DFT results

In experiments on NaCl (Fm-3m) at ambient pressure, the band gap is 8.75 eV (at an uncertain temperature).
Q: What does SCAN give for rock-salt NaCl (Fm-3m) (at 2 GPa)?
A: The theoretical minimum vertical band gap is 6.253 eV.

Task: estimate the HSE06 result for GaInSe2 (P-6m2).
Answer: theoretical minimum vertical band gap 1.283 eV

Q: What does HSE06@PBE give for MgS2 (R-3m)?
A: The theoretical minimum vertical band gap is 2.183 eV.

Q: What does r2SCANh give for CeO6Th2 (Immm)?
A: The theoretical minimum vertical band gap is 3.067 eV.

Task: estimate the HSE06@PBE result for HfSe8Zr3 (P-4m2) (remark: doubtful: the step to a band edge, which was taken from another method's bands, may not hold here).
Answer: theoretical minimum vertical band gap 1.191 eV

When Cd0.5Zn0.5S0.5Se0.5 (wurtzite, P63mc) is measured, the band gap is 2.43 eV (film, 300 K, optical transmission).
Task: estimate the PBE0@PBE result for CdSSeZn (Pmc2_1) ([010] axis strained uniaxially by -1.2%).
Answer: theoretical minimum vertical band gap 2.790 eV

Task: estimate the HSE06@PBE result for CuAu-ordered AlGaN2.
Answer: theoretical minimum vertical band gap 4.166 eV

Q: What does HSE06@PBE give for GeSi3 (R3m) (at 1 GPa)?
A: The theoretical minimum vertical band gap is 1.706 eV.

Q: What does HSE06@PBE give for lithium hydride (Fm-3m)?
A: The theoretical minimum vertical band gap is 3.970 eV.

Experimentally, BN (hexagonal (h-BN), P63/mmc) has a smallest direct gap of 6.45 eV (film, doped, 300 K, photocurrent excitation spectroscopy).
Q: What does GW (G0W0@PBE) give for hexagonal boron nitride (under biaxial strain of +2.4% in the (0001) plane)?
A: The theoretical minimum vertical band gap is 4.936 eV.

In experiments on unstrained Si3N4 (γ, spinel, Fd-3m), the band gap is 5.05 eV (direct).
Q: What does HSE06@PBE give for beta-trisilicon tetranitride (under biaxial strain of +1.5% in the (0001) plane)?
A: The theoretical minimum vertical band gap is 6.134 eV.

Q: What does LDA give for a 2D sheet of BiS4SbSn?
A: The theoretical minimum vertical band gap is 0.919 eV.